Simulation summary

Formula; Space group; Case; Theory; Remark; Calculated band gap [eV]; experiment
ordered InP0.5As0.5; Pm, no. 6; -; DFT (PBEsol); doubtful: the gap is so narrow that the bands may be crossed or inverted; 0.09; -
ordered WS1.5Se0.5; -; two-dimensional crystal, uniaxially strained by +0.5% along a shortest lattice vector; PBE0@PBE; -; 3.07; -
bismuth orthoniobate; P-4m2, no. 115; -; vdW-DF-C09; -; 0.44; BiNbO4 (phase not stated): band gap 2.6 eV
CaF2; Fm-3m; +2% uniaxial strain along [001]; PBE+D2; -; 7.28; unstrained CaF2 (Fm-3m): band gap 12.0 eV (approximate value)
Ba2InTaO6; P4/mmm; -; HSE06@PBE; -; 2.43; -
MnCoPtNi; Pmmm, no. 47; -; vdW-DF2; -; 0.00; -
gallium monosulfide; -; two-dimensional crystal, with the lattice vectors of GaSe; DFT (PBE); -; 1.63; -
CdI2-type MgBr2; P-3m1; -; WC; -; 4.24; band gap 8.2 eV
Zr3Hf2O10; I4/mmm; at 1.5 GPa; DFT (PBE); -; 3.39; -
CaPbTi2O6; P4mm, no. 99; +1.5% axial strain in the [110] direction; HSE06 hybrid DFT; -; 3.04; -
ordered Ge0.125Si0.875; R3, no. 146; (0001)-plane biaxial strain: +2.4%, cell clamped out of plane; optB88-vdW; -; 0.00; -
WMoN2; P63/mmc; +1.5% biaxial strain in the (0001) plane, other dimensions held; DFT (PBE); -; 0.00; -
pyrite-type osmium(IV) sulfide; Pa-3, no. 205; -; r2SCAN meta-GGA; -; 0.22; optical gap 2.0 eV (pyrite, polycrystal)
ordered ZnS0.5Se0.5; P6_3mc, no. 186; -; HSE06@PBE; -; 2.38; -
Sc2Ge2Te5; P-3m1, no. 164; -; GW (G₀W₀@PBE); -; 1.13; -
ordered ZrGe0.5Si0.5O4; I-4, no. 82; -; DFT (PBEsol); -; 4.09; -
ordered Al0.5Ga0.5P0.5As0.5; Pmc2_1, no. 26; pressurized to 1.5 GPa; HSE06@PBE; -; 1.81; -
chalcopyrite MgSiP2; I-42d; -; PBE+D3; -; 1.43; band gap 2.03 eV (chalcopyrite, 298 K, pseudodirect, E perpendicular to c, photoconductivity)
AgZn2InSe4; Pm, no. 6; -; TPSS; -; 0.00; -
ordered Ta1.5Nb0.5O5; Amm2, no. 38; +1% axial strain in the [100] direction; r2SCAN+SOC; -; 3.13; -
Ga2AlN3; P3m1, no. 156; -; DFT (PBE); -; 2.15; Ga2AlN3 (alloy, P63mc): band gap 4.09 eV (film, photoluminescence peak)
ordered W0.5Mo0.5O3; Pmm2, no. 25; +3% axial strain in the [100] direction; HSE06@PBE; -; 1.78; -
LiBaGaP2; I-4m2, no. 119; +2% axial strain along [001] at fixed cross-section; GLLB-SC; -; 1.65; -
GeSi5; P3m1; -; DFT (PBEsol); -; 0.42; -